Simulation summary

Formula & Space group & Case & Theory & Remark & Result & measured \\
\hline
Al$_{3}$GaP$_{4}$ & No. 25 & - & GAM & - & static permittivity 10.2 & - \\
AuPdSb$_{2}$ & No. 164 & pressure: 2 GPa & WC & - & volume 21.8 Å³/atom & - \\
C$_{2}$H$_{4}$O$_{2}$SSe & No. 7 & pressure: 3 GPa & rVV10 & without LO-TO splitting & top optical phonon 3140 cm-1 & - \\
Si$_{3}$U & No. 221 & - & r2SCAN & - & lowest optical phonon at the zone centre (negative if imaginary) 175.9 cm⁻¹ & - \\
CCuPS & No. 160 & - & r2SCAN & - & hole mass (harmonic mean over directions) 0.521 m_e & - \\
Al$_{4}$CuRu$_{3}$ & No. 65 & - & PBEsol & - & density of states within about 0.2 eV of the Fermi level 0.308 states/eV per atom & - \\
IrNbSi & No. 216 & - & PBEsol & without LO-TO splitting & top optical phonon 286 cm-1 & - \\
Br$_{2}$Cl$_{4}$K$_{2}$Mn & No. 139 & +2.4% strain along [001], no Poisson relaxation & r2SCAN & doubtful & hole mass (harmonic mean over directions) 1.267 m_e & - \\
VSn4 & I-42m & -1% uniaxial strain along [100] & PBEsol & - & volume 23.6 Å³/atom & - \\
Ag$_{3}$Cd$_{6}$SrZn & No. 38 & - & r2SCAN+D3(BJ)-ATM & - & theoretical band gap 0.00 eV & - \\
Sn4PtS10 & C2/m & - & r2SCAN+rVV10 & - & theoretical band gap 1.66 eV & - \\
AgSbTe$_{2}$ & No. 38 & - & PET-MAD-S 1.6 (machine-learned potential) & - & energy of formation -0.03 eV/atom & AgSbTe2 (Fm-3m): formation enthalpy -44.5 kJ/mol, or -0.115 eV/atom (298 K, EMF) \\
Ag$_{4}$AuHf & No. 216 & - & PBEsol & - & energy of formation 0.03 eV/atom & - \\
Al$_{5}$As$_{5}$InN & No. 156 & - & r2SCAN & - & energy of formation -0.43 eV/atom & - \\
Ru$_{3}$Ta$_{4}$ & No. 191 & - & MACE-MPA-0 (machine-learned potential) & - & energy of formation -0.16 eV/atom & - \\
hexagonal perovskite barium nickelate & - & (11$\bar{2}$0)-plane biaxial strain: +2% & HSE06 & - & volume 13.6 Å³/atom & unstrained BaNiO3 (P63/mmc): volume 13.20 Å³/atom (diffraction) \\
LaNiSn & No. 189 & - & MACE-MPA-0 (machine-learned potential) & - & shear modulus (Hill average) 34.05 GPa; Young's modulus (Hill average) 88.30 GPa; elastic constant C11 108.5 GPa; elastic constant C12 45.85 GPa; elastic constant C13 59.94 GPa; elastic constant C33 103.3 GPa & - \\
Ni$_{2}$RhW & No. 139 & -1.5% equibiaxial strain in (100) & r2SCAN & - & volume 12.3 Å³/atom & - \\
AuPd$_{4}$Sc & No. 216 & - & HSE06 & - & density of states within about 0.2 eV of the Fermi level 0.431 states/eV per atom & - \\
stannite Cu$_{2}$GeSe$_{4}$Zn & - & pressure: 0.5 GPa & HSEsol & - & theoretical band gap 0.78 eV & Cu2GeSe4Zn (tetragonal) at ambient pressure: band gap 1.63 eV \\
HfO$_{4}$Si & No. 65 & -2.4% equibiaxial strain in (010) & r2SCAN & - & mean electron mass 0.61 m_e & - \\
O$_{2}$Se & No. 141 & - & r2SCAN+D3(BJ) & - & energy relative to the P1 structure 483.2 meV/atom & - \\
As$_{2}$Ge$_{3}$Sb & No. 12 & - & rev-vdW-DF2 & - & volume 25.0 Å³/atom & - \\
Ba$_{5}$O$_{14}$V$_{5}$ & No. 164 & pressure: 8 GPa & SCAN+rVV10 & - & net moment 0.29 μB/atom & - \\